r2SCAN+D3(BJ) predicts that NbSTe [P-6m2] has a mean atomic volume of 22.7 Å³ per atom. RPBE gives RbLaSn2O6 [P4/mmm] a mean atomic volume of 14.6 Å³ per atom. PET-MAD-S 1.6 (machine-learned potential) predicts that orthorhombic LaInO3 [Pnma] (+1% biaxial strain in the (001) plane) has a mean atomic volume of 14.2 Å³ per atom. In the lab, unstrained LaInO3 (Pnma) shows a volume of 13.97 Å³/atom (295 K, diffraction). rev-vdW-DF2 gives Ag2PbAsI [P3m1] a mean atomic volume of 27.7 Å³ per atom. PBE predicts that ScTaPb2Ge2 [C2] (biaxially strained by +3% in the (100) plane) has a mean atomic volume of 21.9 Å³ per atom. LDA predicts that NaAgS [Pnma] (at a pressure of 2 GPa) has a mean atomic volume of 17.5 Å³ per atom. PBE gives KInClBr [P4mm] (biaxially strained by +2% in the (100) plane) a mean atomic volume of 30.6 Å³ per atom. optB88-vdW predicts that PbSnI4 [R-3m] has a mean atomic volume of 43.8 Å³ per atom. LDA predicts that SrNbO3 [Pm-3m] has a mean atomic volume of 12.7 Å³ per atom. As measured, SrNbO3 (Pnma) has a volume of 13.07 Å³/atom (diffraction). PET-OMAD-S (machine-learned potential) gives orthorhombic BiF3 (biaxially strained by -1.5% in the (001) plane) a mean atomic volume of 14.0 Å³ per atom. In the lab, unstrained BiF3 (Fm-3m) shows a volume of 12.10 Å³/atom (295 K, diffraction). SCAN gives SiSn [P-6m2] a mean atomic volume of 26.9 Å³ per atom. optB86b-vdW+U predicts that InGaO2 [P4mm] has a mean atomic volume of 15.9 Å³ per atom.